Simulation summary

SnO2 (C2221) by GGA-PBE → formation enthalpy -1.26 eV/atom [observed: SnO2 (tetragonal, P42/mnm): formation enthalpy -580.7 kJ/mol (298 K)]
Cu2Se (Cmcm, No. 63) by GGA-PBE → formation enthalpy -0.04 eV/atom [observed: Cu2Se (phase not stated): formation enthalpy -59 kJ/mol (298 K)]
α-NaOH (Cmcm, No. 63), relaxed from Cmcm by PBEsol+D3 (remark: doubtful: it relaxed to a cell whose proportions differ from the given one's by over 8%) → formation enthalpy -1.53 eV/atom [observed: formation enthalpy -425.61 kJ/mol (298.15 K)]
HgPbSe2 (P3m1, No. 156) by PBE+D3 → formation enthalpy -0.34 eV/atom
In8Se5S3 (Pm) by r2SCAN+rVV10 (remark: doubtful: it includes the strain energy of another functional's geometry) → formation enthalpy -0.69 eV/atom
Cd2AsCl (P3m1) by r²SCAN (remark: doubtful: it includes the strain energy of another functional's geometry) → formation enthalpy -0.50 eV/atom
Sc2AlBiO6 (R3, No. 146), R3 ordering, 88% unlike pairs by MACE-MPA-0+D3(BJ) (machine-learned potential) → formation enthalpy -2.97 eV/atom
NaLiLa2Hf4O12 (P1, No. 1) by GGA-PBEsol → formation enthalpy -3.39 eV/atom
GaIn3P4 (Cm) by r²SCAN → formation enthalpy -0.39 eV/atom
YPt2Sn2 (I4/mmm, No. 139) by PET-OMat-S (machine-learned potential) → formation enthalpy -0.63 eV/atom
Si6C5Ge (P3m1, No. 156) by r2SCAN+rVV10 → formation enthalpy -0.10 eV/atom
Au6In4SnBi (C2/m, No. 12) by r²SCAN (remark: doubtful: it includes the strain energy of another functional's geometry) → formation enthalpy -0.06 eV/atom
SrCo2P2 (I4/mmm, No. 139) by PET-OMat-S (machine-learned potential) → formation enthalpy -0.85 eV/atom
AuHgPbP2 (Cm, No. 8) by GGA-PBE (remark: doubtful: it includes the strain energy of another functional's geometry) → formation enthalpy 0.01 eV/atom
Cd3Zn3S5Te (P3m1, No. 156) by GGA-PBE (remark: doubtful: it includes the strain energy of another functional's geometry) → formation enthalpy -0.68 eV/atom
TiNbCo2Si2 (P21/m, No. 11) by GGA-PBEsol (remark: doubtful: it includes the strain energy of another functional's geometry) → formation enthalpy -0.84 eV/atom
NbSi6C7 (R3m, No. 160) by SevenNet-0 (machine-learned potential) → formation enthalpy -0.22 eV/atom
Fe4GaAlB4 (Cmmm, No. 65), FM by GGA-PBEsol (remark: doubtful: it includes the strain energy of another functional's geometry) → formation enthalpy -0.36 eV/atom
ordered InTe0.5S0.5 (Fmmm, No. 69) by r²SCAN → formation enthalpy -0.45 eV/atom
ordered Ti0.8Zr0.2N (R-3m, No. 166) by LDA (remark: doubtful: it includes the strain energy of another functional's geometry) → formation enthalpy -2.14 eV/atom
WPtSi (Cmcm, No. 63) by LDA → formation enthalpy -0.02 eV/atom
β-Si3N4, initial structure: P63 by GGA-PBE → formation enthalpy -1.10 eV/atom [observed: formation enthalpy -828 kJ/mol (powder, 298.15 K, fluorine combustion calorimetry)]
Ga2AlNAs2 (P3m1, No. 156) by PBE+D3 (remark: doubtful: it includes the strain energy of another functional's geometry) → formation enthalpy -0.23 eV/atom
HfSnO4 (P-421m, No. 113) by r²SCAN → formation enthalpy -2.87 eV/atom
ordered Cd0.5Mg0.5S (R3m, No. 160) by GGA-PBE (remark: doubtful: it includes the strain energy of another functional's geometry) → formation enthalpy -1.04 eV/atom
Na3HfF8 (Cmcm, No. 63) by LDA (remark: doubtful: it includes the strain energy of another functional's geometry) → formation enthalpy -3.15 eV/atom
AgCo2AsO4 (Pmn21) by PBE+U → formation enthalpy -1.17 eV/atom
ordered Ge0.625Sn0.375 (P3m1, No. 156) by PET-OMAD-S (machine-learned potential) → formation enthalpy 0.05 eV/atom
Rb2NiF6 (Fm-3m, No. 225) by GGA-PBEsol → formation enthalpy -2.22 eV/atom
PbH2GeO4 (I-42d, No. 122) by SevenNet-l3i5 (machine-learned potential) → formation enthalpy -1.30 eV/atom
Nb3VB4 (Pm) by GGA-PBE → formation enthalpy -0.77 eV/atom
CuAu2In3 (P3m1) by r²SCAN (remark: doubtful: it includes the strain energy of another functional's geometry) → formation enthalpy 0.01 eV/atom